With LDA, we obtain for Ru$_{2}$HfGa (No. 225) an inverse absorption coefficient α⁻¹ at 30.4 nm from time-dependent density functional theory of 13.1 nm, an inverse absorption coefficient α⁻¹ at 58.4 nm from time-dependent density functional theory of 8.3 nm, a reflectance at a wavelength of 30.4 nm from time-dependent density functional theory of 1.26 % and a reflectance at a wavelength of 58.4 nm from time-dependent density functional theory of 19.9 %.
Calculations on bismuth selenochloride (No. 62) with HSE06 yield a computed VBM–CBM gap of 2.5 eV.
With r²SCAN+rVV10, we obtain for Cs$_{2}$NaRhCl$_{6}$ (No. 225) a ΔH$_{f}$ of -1.8 eV per atom.
With anisotropic Eliashberg theory in PBEsol, we obtain for BaPdHg (No. 187) a superconducting critical temperature T$_{c}$ (anisotropic Migdal–Eliashberg) of 0.0 K.
Calculations on K$_{2}$Nb$_{2}$Si$_{3}$O$_{12}$ (No. 174) with r2SCAN yield a ΔH$_{f}$ of -2.8 eV per atom.
Calculations on titanium sesquioxide (No. 115) with r²SCAN+rVV10 yield a computed VBM–CBM gap of 0.0 eV. In the lab, Ti2O3 (corundum, R-3c) shows a band gap of 0.2 eV (optical conductivity).
With r2SCAN, we obtain for CaBeGe (No. 129) a volumetric mass density of 3.62 g/cm³, a signed distance to the hull of all other phases (positive above) of 66 meV atom⁻¹, an energy of cohesion of 3.70 eV per atom and an electronic density of states at the Fermi level N(E$_{F}$) of 0.10 per eV per atom.
With r²SCAN with spin-orbit coupling, we obtain for CdBrF (Pnma) a spin splitting at the top of the valence band with the r2SCAN meta-GGA of 0.000 meV, a Rashba parameter at the VBM (r2SCAN) of 0.00 eV Å, a spin splitting at the bottom of the conduction band with the r2SCAN meta-GGA of 0.000 meV, a r2SCAN Rashba coefficient α$_{R}$ at the CBM of 0.00 eV Å and a r2SCAN VBM valley splitting of 0.000 meV.
Calculations on YThPd$_{2}$Sn$_{2}$ (No. 156) with r2SCAN yield a volume of 24 Å³/atom.
With r2SCAN, we obtain for ZnSi$_{2}$O$_{5}$ (No. 66) a high-frequency dielectric constant ε$_{∞}$ of 2.37, a frequency of the lowest-lying optic mode at the zone centre of 19 cm^-1 and a maximum zone-center phonon frequency with LO-TO splitting of 1280 cm^-1.
With r²SCAN, of the electrons alone, at long wavelengths, we obtain for Rb$_{2}$ZrAs$_{2}$ (No. 122) a n$_{max}$ − n$_{min}$ of 0.159 and a n of 2.798.
Calculations on tetragonal LaOF (P4/nmm) with r2SCAN yield a frequency of the highest optical mode at q = 0 neglecting LO–TO splitting of 490 cm^-1, a wavenumber of the most intense Raman band in the 120–400 cm⁻¹ region of 350 cm^-1, a differential Raman cross-section per unit volume of the most intense peak between 120 and 400 cm⁻¹ of 98.1 10⁻⁹ per cm and steradian, a differential Raman cross-section per unit volume summed over all non-LO lines between 120 and 400 cm⁻¹ of 253.3 10⁻⁹ per cm and steradian and an integrated intensity of the strongest Raman peak between 120 and 400 cm⁻¹ relative to the whole spectrum of 27 %.
With DD-r²SCANH with spin-orbit coupling, we obtain for double perovskite Ca$_{2}$ZnWO$_{6}$ a computed VBM–CBM gap of 5.3 eV.
With r2SCAN, we obtain for tetragonal palladium monoxide a volumetric mass density of 8.13 g/cm³, a signed distance to the hull of all other phases (positive above) of -128 meV atom⁻¹, an energy of cohesion of 4.06 eV per atom and an electronic density of states at the Fermi level N(E$_{F}$) of 0.19 per eV per atom. When it is measured, the density is 8.31 g/cm³ and the cohesive energy is 741 kJ/mol (heats of formation).
With PBEsol, we obtain for RaAu$_{2}$ (No. 141) an electron-phonon-coupling-weighted log-average phonon energy of 6.0 meV and a λ⟨ω²⟩ of 16 meV².
With r2SCAN, we obtain for Hg3Tl4Pb3 (P63mc) a volume of 30 Å³/atom.
With r2SCAN, we obtain for LiSiAsS (P3m1) a volumetric mass density of 2.87 g/cm³, a signed distance to the hull of all other phases (positive above) of 33 meV atom⁻¹ and an energy of cohesion of 3.79 eV per atom.
Calculations on MgCoB (No. 62) with r2SCAN (remark: the magnetic order is undecided) yield a magnetization M of 0.0 Bohr magnetons per atom.
With r²SCAN+rVV10, we obtain for CaAl$_{2}$Te$_{4}$ (No. 97) a ΔH$_{f}$ of -0.9 eV per atom.
With PBEsol against the same mixture, we obtain for NaMg$_{2}$Pd$_{2}$Pt (No. 123) (compare: mixture) a formation energy with respect to competing phases (PBEsol) of 52 meV atom⁻¹.
With PBEsol, we obtain for RaBaPt (No. 160) an electron-phonon-coupling-weighted log-average phonon energy of 5.9 meV and a λ⟨ω²⟩ of 7 meV².
With r2SCAN, we obtain for Sc2SnC (P63/mmc) a volumetric mass density of 5.02 g/cm³, a signed distance to the hull of all other phases (positive above) of -38 meV atom⁻¹, an energy of cohesion of 5.52 eV per atom and an electronic density of states at the Fermi level N(E$_{F}$) of 0.41 per eV per atom.
Calculations on diindium triselenide (No. 12) (temperature: 300) with Boltzmann equation in PET-MAD, on a structure that the potential relaxed and DFT didn't yield an off-diagonal share of the lattice thermal conductivity at 300 K in an MLIP-based BTE calculation of 12 %, a four-phonon scattering fraction for heat-carrying phonons at 300 K (BTE, MLIP) of 12 % and a phonon MFP at 50% of cumulative κ$_{L}$ at 300 K from the Boltzmann transport equation with an MLIP of 8.5 nm.
Calculations on LaTc$_{2}$Si$_{2}$ (No. 139) with r2SCAN yield a ΔH$_{f}$ of -0.6 eV per atom.